Simulation summary

Calculations on SnZrMg4O8 (No. 10) ((001) biaxial strain, ε = +4.5%) with PBEsol (remark: doubtful) yield a hole effective mass (harmonic mean over directions) of 1.083 m_0.
Calculations on HfTiO4 (Pc) (-1.5% uniaxial strain along [001]) with r2SCAN (remark: doubtful) yield a hole effective mass (harmonic mean over directions) of 3.695 m_0.
With PBE, we obtain for SnHf2GeO8 (No. 71) ((001) biaxial strain, ε = -0.8%) a hole effective mass (harmonic mean over directions) of 1.737 m_0, a strain energy Es of 2.807 meV atom⁻¹ and an average in-plane stress (tensile positive) of -4.651 GPa.
Calculations on GeHf3O8 (No. 10) with PBEsol yield a hole effective mass (harmonic mean over directions) of 1.884 m_0.
Calculations on ordered Ga0.5Al0.5P (No. 26) with PBE yield a hole effective mass (harmonic mean over directions) of 0.340 m_0.
With r2SCAN, we obtain for PbCP2H5I3 (No. 38) a hole effective mass (harmonic mean over directions) of 0.745 m_0.
Calculations on YNbO4 (P-4m2) (at 4 GPa) with LDA yield a hole effective mass (harmonic mean over directions) of 1.272 m_0.
Calculations on monoclinic NaN3 (under 3 GPa pressure) with PBEsol yield a hole effective mass (harmonic mean over directions) of 2.281 m_0.
Calculations on ordered Ge0.3Si0.7 (No. 8) ([010] axis strained uniaxially by -1.6%) with r2SCAN yield a hole effective mass (harmonic mean over directions) of 0.183 m_0.
Calculations on TaLuO4 (No. 115) with PBE yield a hole effective mass (harmonic mean over directions) of 1.455 m_0.
As measured, HfO2 (P21/c) has a shear modulus of 109.2 GPa (powder, sonic resonance at room temperature). As measured, HfO2 (monoclinic, P21/c) has a Young's modulus of 246 GPa (ceramic, 298 K). Calculations on cubic HfO2 with PBEsol yield a hole effective mass (harmonic mean over directions) of 0.714 m_0, a Voigt–Reuss–Hill shear modulus of 122.3 GPa, a polycrystalline Young's modulus (Hill) of 319.1 GPa, an elastic stiffness c11 of 611.4 GPa and an elastic stiffness c12 of 101.6 GPa.
Calculations on SnZn4Se4Te (No. 160) with PBE yield a hole effective mass (harmonic mean over directions) of 0.317 m_0.
With r2SCAN, we obtain for ordered W0.75Mo0.25O3 (No. 38) ([010] axis strained uniaxially by -2.4%) (remark: doubtful) a hole effective mass (harmonic mean over directions) of 1.577 m_0 and a strain energy Es of 5.955 meV atom⁻¹.
Calculations on HfZrTi2S8 (Pm) with GFN1-xTB (tight binding) (remark: doubtful: it relaxed to a cell whose proportions differ from the given one's by over 8%) yield a hole effective mass (harmonic mean over directions) of 0.942 m_0.
With PBE, we obtain for cubic perovskite CaHfO3 (Pm-3m) (remark: doubtful) a hole effective mass (harmonic mean over directions) of 1.304 m_0.
With r2SCAN, we obtain for ordered Ge0.5Si0.5O2 (No. 119) (lattice fixed to that of ZrSiO4) (remark: doubtful) a hole effective mass (harmonic mean over directions) of 5.284 m_0.
Calculations on ZrHfSrBaO6 (No. 47) ([001] axis strained uniaxially by -0.5%) with r2SCAN (remark: doubtful) yield a hole effective mass (harmonic mean over directions) of 1.292 m_0.
Calculations on Ga2In3P4As (No. 160) with r2SCAN yield a hole effective mass (harmonic mean over directions) of 0.144 m_0.
With rSCAN, we obtain for GaInSTe (No. 31) a hole effective mass (harmonic mean over directions) of 0.364 m_0.
With PBEsol, we obtain for Lu2Si2O7 (No. 227) ([110] axis strained uniaxially by -0.5%) (remark: doubtful) a hole effective mass (harmonic mean over directions) of 1.318 m_0.
With r2SCAN+rVV10, we obtain for ordered GaTe0.25Se0.75 (No. 156) ((0001) biaxial strain, ε = -0.5%) a hole effective mass (harmonic mean over directions) of 0.224 m_0.
With LDA, we obtain for BaSrTi2O6 (P4/mmm) (+3.6% biaxial strain in the (110) plane) a hole effective mass (harmonic mean over directions) of 1.164 m_0.
Calculations on Ga3AlP4 (P3m1) with GLLB-SC yield a hole effective mass (harmonic mean over directions) of 0.348 m_0.
With r2SCAN, we obtain for Zn6SeTe5 (No. 156) ([1-100] axis strained uniaxially by -1%) a hole effective mass (harmonic mean over directions) of 0.288 m_0.